Calculated properties

Rb2BaSrI6 (R3) | PBEsol | mean electronic relative permittivity 3.157 | long-wavelength refractive index (mean over directions) 1.777 | birefringence (extraordinary less ordinary index) -0.006
NaHCl2 (Pnnm) | PBEsol | mean electronic relative permittivity 2.542 | long-wavelength refractive index (mean over directions) 1.594
Cl1 H1 S1 Tl2 (P4mm) | LDA (remark: doubtful: differences from other cells or methods may come from unequal k-meshes, smearings or other settings) | mean electronic relative permittivity 7.103
LiTaO3 (Pm-3m) | r2SCAN+D3(BJ) | mean electronic relative permittivity 4.676 | long-wavelength refractive index (mean over directions) 2.163 | birefringence (extraordinary less ordinary index) 0.000; vs expt.: LiTaO3 (R3c): electronic permittivity 4.497 (single crystal, in the basal plane, 300 K, polarized infrared reflectivity), refractive index 2.175 (single crystal, at 589 nm), size of the birefringence 0.002 (at 632.8 nm)
Mg2 N3 Ta1 (C2/c) | PBEsol | mean electronic relative permittivity 6.206 | long-wavelength refractive index (mean over directions) 2.491
Al1 La1 Lu1 O6 Y1 (R3) | r2SCAN | mean electronic relative permittivity 4.200 | long-wavelength refractive index (mean over directions) 2.049 | birefringence (extraordinary less ordinary index) -0.103
Ba1 Cd1 O1 Po1 (P6<sub>3</sub>mc) | PBEsol (remark: doubtful) | mean electronic relative permittivity 7.713 | long-wavelength refractive index (mean over directions) 2.777
Ca1 Cd1 P4 Sn2 (I-4) | r2SCAN+D3(BJ)-ATM (remark: doubtful) | mean electronic relative permittivity 8.951 | long-wavelength refractive index (mean over directions) 2.992
ordered Cs<sub>0.25</sub>Rb<sub>0.75</sub>HSe (P1) | PBEsol | mean electronic relative permittivity 3.203 | long-wavelength refractive index (mean over directions) 1.790
As1 P1 Sc2 Se6 Te2 (P1) | PBEsol (remark: doubtful) | mean electronic relative permittivity 14.51 | long-wavelength refractive index (mean over directions) 3.809
ordered FrZn<sub>0.5</sub>Cd<sub>0.5</sub>I<sub>3</sub> (P-3m1), on the lattice of Fr2MgZnI6 | HLE16 | mean electronic relative permittivity 3.164 | long-wavelength refractive index (mean over directions) 1.779 | birefringence (extraordinary less ordinary index) 0.071
cubic BAs | HLE16 | mean electronic relative permittivity 9.108 | long-wavelength refractive index (mean over directions) 3.018 | birefringence (extraordinary less ordinary index) 0.000; vs expt.: refractive index 3.29 (at 657 nm, Fabry-Perot interference)
Ca1 Mg1 O2 (Pmmn) | r2SCAN | mean electronic relative permittivity 3.371 | long-wavelength refractive index (mean over directions) 1.836
Cs2 Hg1 Po2 (C2/m) | EV93 | mean electronic relative permittivity 5.382 | long-wavelength refractive index (mean over directions) 2.320
Ag2 Li1 Nb1 S3 Se1 (Cm) | PBEsol | mean electronic relative permittivity 4.656 | long-wavelength refractive index (mean over directions) 2.158
SrHfO3 (Cmcm), +1.5% biaxial strain in the (010) plane | r2SCAN+D3(BJ) | mean electronic relative permittivity 4.075 | long-wavelength refractive index (mean over directions) 2.019
MgHgS2 (C2/m) | r2SCAN | mean electronic relative permittivity 5.362 | long-wavelength refractive index (mean over directions) 2.316
ordered Ba<sub>2</sub>Si<sub>0.75</sub>Ge<sub>0.25</sub>O<sub>4</sub> (Pm) | PBEsol | mean electronic relative permittivity 3.694 | long-wavelength refractive index (mean over directions) 1.922
Hg1 Mo1 O4 (C2/c) | r2SCAN | mean electronic relative permittivity 4.952 | long-wavelength refractive index (mean over directions) 2.225
Cl1 I1 Rb1 (P-1) | r2SCAN | mean electronic relative permittivity 3.052 | long-wavelength refractive index (mean over directions) 1.747
ordered Ga<sub>0.75</sub>Al<sub>0.25</sub>P<sub>0.25</sub>As<sub>0.75</sub> (Pmm2), +1.5% uniaxial strain along [010] | r2SCAN+D3(BJ) | mean electronic relative permittivity 10.22 | long-wavelength refractive index (mean over directions) 3.197
ordered Mg<sub>0.5</sub>Cd<sub>0.25</sub>Zn<sub>0.25</sub>Se<sub>0.5</sub>S<sub>0.5</sub> (Amm2) | r2SCAN+D3(BJ)-ATM | mean electronic relative permittivity 4.884 | long-wavelength refractive index (mean over directions) 2.210
YGaAl3N5 (Imm2), +1.5% biaxial strain in the (100) plane, other dimensions held | r2SCAN+D3(BJ) | mean electronic relative permittivity 5.219 | long-wavelength refractive index (mean over directions) 2.285
Cl2 Cs2 I2 Mg1 (I4/mmm) | BLYP+D3(BJ) | mean electronic relative permittivity 3.167 | long-wavelength refractive index (mean over directions) 1.780 | birefringence (extraordinary less ordinary index) 0.025
anatase TiO<sub>2</sub>, +4.5% shear strain between [001] and [100] | r2SCAN | mean electronic relative permittivity 6.019 | long-wavelength refractive index (mean over directions) 2.453; vs expt.: unstrained TiO2 (anatase, I41/amd): electronic permittivity 6.25 (at 600 nm), refractive index 2.45
Na1 Rh1 S2 (R-3m) | PBEsol (remark: doubtful) | mean electronic relative permittivity 11.54 | mean lattice thermal conductivity at 300 K 9.157 W/(m K) | lattice thermal conductivity across the c axis at 300 K 12.54 W/(m K) | lattice thermal conductivity along the c axis at 300 K 2.400 W/(m K) | mean lattice thermal conductivity at 300 K with a single isotope of each element 9.177 W/(m K) | long-wavelength refractive index (mean over directions) 3.397
RhAsTe (P213) | PBEsol (remark: doubtful) | mean electronic relative permittivity 25.05 | long-wavelength refractive index (mean over directions) 5.005
Rb2SeCl4IBr (I4mm), -1.2% biaxial strain in the (110) plane | r2SCAN | mean electronic relative permittivity 3.927 | long-wavelength refractive index (mean over directions) 1.982
Ag1 Fr1 O2 (Cmcm) | PBEsol+U | mean electronic relative permittivity 4.148 | long-wavelength refractive index (mean over directions) 2.037
In1 Ir1 Mg1 Zr1 (F-43m) | PBEsol (remark: doubtful) | mean electronic relative permittivity 20.33 | long-wavelength refractive index (mean over directions) 4.509
Al4 As1 N1 P2 (Pmm2), -0.5% uniaxial strain along [001] | PBEsol (remark: doubtful) | mean electronic relative permittivity 9.210 | long-wavelength refractive index (mean over directions) 3.035
ordered Li<sub>2</sub>SiSe<sub>0.5</sub>S<sub>2.5</sub> (P1) | PBEsol | mean electronic relative permittivity 4.582 | long-wavelength refractive index (mean over directions) 2.141